Computed values

Calculations on Ba10Mg2Al2RuTa2W3O30 in Immm with r2SCAN+U yield a formation energy of -3.04 eV per atom.
Calculations on Al2Si2O7 in C2/m with DFT-r2SCAN yield a shear modulus of 76 GPa and a Young's modulus of 202 GPa.
With DFT-HSE06, we obtain for CuCdGe3As5 in Cc a calculated least direct gap of 0.23 eV.
With r2SCAN+rVV10, we obtain for Tl2HgS4 in I-42d a formation energy of -0.19 eV per atom.
With HSEsol, we obtain for Ga2AlAs3 in P3m1 an electronic permittivity of 9.89, a lowest optical vibration at Γ of 60 cm⁻¹ and a highest vibration at Γ, with the longitudinal shift of 393 cm⁻¹.
With DFT-r2SCAN, we obtain for hexagonal Y2O2S in P-3m1 a calculated band gap of 3.42 eV. In experiments on Y2O2S (P-3m1), the band gap is 4.6 eV.
Calculations on CsAu4 in Fmmm with DFT-r2SCAN yield a width of the hyperbolic range of photon energy of 1.27 eV, a chroma C* of 6, a lightness L* of 73, a redness a* of 4, a yellowness b* of 4 and a least plasma energy over polarisations of 1.42 eV.
Calculations on RbBaInMoO6 in F-43m with r2SCANh yield a calculated least direct gap of 3.52 eV, a density of 6.43 g/cm³ and an energy above competing phases of 78 meV/atom.
With vdW-DF-cx, we obtain for In2Sn2Te3 in R-3m a density of 6.55 g/cm³ and a states at Fermi level of 0.298 per eV per atom.
With HSEsol, we obtain for LaAl3Si3 in R-3 a magnetic moment of 0.00 μB per atom.
With DFT-r2SCAN, we obtain for LiCuF4 in P2_1/c a lowest optical vibration at Γ in either order of 37 cm⁻¹ and a spin-phonon shift at Γ of 37 cm⁻¹.
Calculations on Ra4Pb3Sn in Pmm2 with DFT-r2SCAN yield a bulk modulus of 25 GPa.
With DFT-r2SCAN, we obtain for the (103) surface of Be2TeSe in I-42d a surface energy of 0.65 J/m².
With DFT-r2SCAN, we obtain for AgPbZrVO6 in R3m a magnetic moment of 0.00 μB per atom.
With Boltzmann equation in r2SCAN, we obtain for InTaO4 in I4_1md (temperature: 300) a mean lattice thermal conductivity at 300 K by the Boltzmann equation in r2SCAN of 10.05 W/(m K), a lattice thermal conductivity in r2SCAN at 300 K in the worst direction of 9.40 W/(m K), a ratio of the best direction's lattice thermal conductivity to the worst's at 300 K by the Boltzmann equation in r2SCAN of 1.21, a mean width of the phonons, as a share of their frequency, at 300 K by the Boltzmann equation in r2SCAN of 2.19 % and a share of the lattice thermal conductivity that is tunnelling between modes at 300 K by the Boltzmann equation in r2SCAN of 4.99 %.
Calculations on Au4Ge3 in I-43d with DFT-PBEsol yield a volume of 18.1 Å³ per atom.